DFT-PBE run on CrB-type SrSi (Cmcm) finished: volume = 27.7 Å³ per atom [observed: volume = 27.64 Å³/atom (diffraction)]
DFT (r2SCAN) run on ThMn₂Zn₂ (I4/mmm, tetragonal) finished: maximum atomic magnetic moment μ_max = 3.92 μ_B, volume magnetization μ_0M = 0.00 T, abs(P(E_F)) = 0.0 %, energy of the lowest non-ferromagnetic order relative to the ferromagnetic state = -108 meV per magnetic atom
hybrid DFT (HSE06) run on Na₃P (Fm-3m, cubic) finished: computed E_g^dir = 1.42 eV
DD-RSH-CAM with spin-orbit coupling run on SrCaSi (Pnma) finished: offset of the lowest direct gap above the band gap calculated with DD-RSH-CAM = 0.02 eV
r2SCAN+U run on VReF6 (R3) finished: net magnetization = 0.00 μB per atom
DFT (r2SCAN) run on UNi2P2 (I4/mmm) finished: net magnetization = 0.00 μB per atom
optB86b-vdW run on Sb(NH₃)Cl₅ (Cm, monoclinic) finished: E_f = -0.57 eV per atom
DFT (r2SCAN) run on CuCrO(AsO₄) (Pnma, orthorhombic) finished: maximum atomic magnetic moment μ_max = 2.35 μ_B, volume magnetization μ_0M = 0.26 T, energy of the lowest non-ferromagnetic order relative to the ferromagnetic state = -51.4 meV per magnetic atom